monoclinic ordered GeS₁.₇₅Te₀.₂₅ [Pm, no. 6] (lattice fixed to that of Hf₄S₇Te) was studied in r2SCAN+D3(BJ) (remark: without LO-TO splitting), where its highest zone-center phonon frequency equals 352 cm-1.

Within DFT-r2SCAN, orthorhombic InGa₅Sb₆ [Pmm2, no. 25] (remark: without LO-TO splitting) is found to have a highest zone-center phonon frequency of 220 cm-1.

Within DFT-r2SCAN, Al2BiSbO8 [Immm] (remark: without LO-TO splitting) is found to have a highest zone-center phonon frequency of 772 cm-1.

Within DFT-PBEsol, monoclinic Mg₄ZnCdS₆ [C2/m, no. 12] (remark: without LO-TO splitting) is found to have a highest zone-center phonon frequency of 372 cm-1.

Within DFT-r2SCAN, rhombohedral Mg₃Zn₄O₇ [R3m, no. 160] (+3% biaxial strain parallel to (0001), zero out-of-plane strain) (remark: without LO-TO splitting) is found to have a highest zone-center phonon frequency of 631 cm-1.

BaCa3Ge8 [R32] (-1.5% uniaxial strain along [0001]) was studied in PET-MAD-S 1.6 (machine-learned potential) (remark: without LO-TO splitting), where its highest zone-center phonon frequency equals 241 cm-1.

Within DFT-HSE06, ZrSi2-type HfSi₂ (P = 16 GPa) (remark: without LO-TO splitting) is found to have a highest zone-center phonon frequency of 501 cm-1.

Within DFT-r2SCAN, tetragonal VPd₂Au [P4/mmm, no. 123] (ε_[100] = +0.75%, uniaxial) (remark: without LO-TO splitting) is found to have a highest zone-center phonon frequency of 272 cm-1.

Within DFT-r2SCAN, orthorhombic BaAu₂GeSe₄ [I222, no. 23] (remark: without LO-TO splitting) is found to have a highest zone-center phonon frequency of 269 cm-1.

trigonal Al₃BP₃Sb [P3m1, no. 156] (P = 6 GPa) was studied in PET-OMat-S (machine-learned potential) (remark: without LO-TO splitting), where its highest zone-center phonon frequency equals 565 cm-1.

orthorhombic YAlO₃ [Imma, no. 74] was studied in r2SCAN+D3(BJ) (remark: without LO-TO splitting), where its highest zone-center phonon frequency equals 789 cm-1.

Within DFT-PBEsol, triclinic Pb₃PO₄F₃ [P1, no. 1] (remark: without LO-TO splitting) is found to have a highest zone-center phonon frequency of 1037 cm-1.

Within rVV10, monoclinic FeAsS₄ [C2/m, no. 12] (remark: not the ground state; without LO-TO splitting) is found to have a highest zone-center phonon frequency of 334 cm-1.

Within DFT-r2SCAN, MoFe3Si2 [P4/mmm] (+1.6% uniaxial strain along [001], other dimensions held) (remark: without LO-TO splitting) is found to have a highest zone-center phonon frequency of 449 cm-1.

triclinic ScAsS₂ [P1, no. 1] was studied in DFT-PBEsol (remark: without LO-TO splitting), where its highest zone-center phonon frequency equals 366 cm-1.

rhombohedral Hf₃O [R3̄c, no. 167] was studied in DFT-PBEsol (remark: without LO-TO splitting), where its highest zone-center phonon frequency equals 461 cm-1.

Within DFT-PBEsol, GeSi6C7 [R3m] (remark: without LO-TO splitting) is found to have a highest zone-center phonon frequency of 930 cm-1.

tetragonal Zr₂AgAl [P4/mmm, no. 123] (ε_[110] = +0.5%, uniaxial) was studied in DFT-r2SCAN (remark: without LO-TO splitting), where its highest zone-center phonon frequency equals 301 cm-1.

Within DFT-PBEsol, SnS2 [Fd-3m] (+3.6% shear strain between [001] and [110]) (remark: without LO-TO splitting) is found to have a highest zone-center phonon frequency of 321 cm-1. As measured, unstrained SnS2 (P-3m1) has a highest zone-centre phonon of 339 cm⁻¹ (single crystal, room-temperature far-infrared reflectivity).

NaCl-type GaTe ((001) biaxial strain, ε = +2.25%) was studied in DFT (LDA) (remark: without LO-TO splitting), where its highest zone-center phonon frequency equals 119 cm-1. In experiments on unstrained GaTe (C2/m), the highest zone-centre phonon is 284 cm⁻¹ (Raman scattering).

orthorhombic CaCuIn₂ [Cmcm, no. 63] (P = 2 GPa) was studied in DFT-r2SCAN (remark: without LO-TO splitting), where its highest zone-center phonon frequency equals 197 cm-1.

Within DFT-HSE06, orthorhombic TaCoNiCu [Pmmm, no. 47] (lattice fixed to that of TaRuNiCu) (remark: doubtful; without LO-TO splitting) is found to have a highest zone-center phonon frequency of 232 cm-1.

Within DFT-PBEsol, D022 TaPd3 [I4/mmm] (+3.6% uniaxial strain along [100], other dimensions held) (remark: without LO-TO splitting) is found to have a highest zone-center phonon frequency of 198 cm-1.

hexagonal LaPtZn [P6̄m2, no. 187] was studied in PET-OMAD-S (machine-learned potential) (remark: doubtful: it relaxed to a cell whose proportions differ from the given one's by over 8%; without LO-TO splitting), where its highest zone-center phonon frequency equals 175 cm-1.